## Ge2As2Se5 (P-3m1, No. 164)
r2SCAN+D4 results
E_form: -0.1 eV atom⁻¹

## Mn2CrO6 (P4_2/mnm, No. 136)
r2SCAN+U results
E_form: -1.9 eV atom⁻¹

## YCdSbTe (P3m1, No. 156)
HSE06 hybrid DFT results
E_form: -0.9 eV atom⁻¹

## Sr8Ni7H24 (Pm-3m, No. 221)
DFT (PBEsol) results
E_form: -0.5 eV atom⁻¹

## Fe4N (I4/mmm, No. 139)
r2SCAN meta-GGA results
E_form: -0.1 eV atom⁻¹
measured: Fe4N (Pm-3m): formation enthalpy = -10.9 kJ/mol (at 298 K)

## Tl2Au4S3 (Pmmn, No. 59)
r2SCAN meta-GGA results
E_form: -0.3 eV atom⁻¹

## Os8Al4Ge3Si6 (Cc, No. 9)
DFT (PBEsol) results
E_form: -0.4 eV atom⁻¹

## In3AsS3 (Cm, No. 8)
r2SCAN+rVV10 results
E_form: -0.6 eV atom⁻¹

## DyAlB4 (Pbam, No. 55)
r2SCAN meta-GGA results
E_form: -0.6 eV atom⁻¹

## MgNiP2O7 (P2_1, No. 4)
r2SCAN+U results
E_form: -2.4 eV atom⁻¹

## BaCu6O4 (Pbcn, No. 60)
r2SCAN+U results
E_form: -1.0 eV atom⁻¹

## LiSc3O3N (Pm-3m)
r2SCAN meta-GGA results
E_form: -3.0 eV atom⁻¹

## Li2CuSi (F-43m, No. 216)
r2SCAN meta-GGA results
E_form: -0.3 eV atom⁻¹

## ScGeTaN4 (P4_1, No. 76)
r2SCAN meta-GGA results
E_form: -1.1 eV atom⁻¹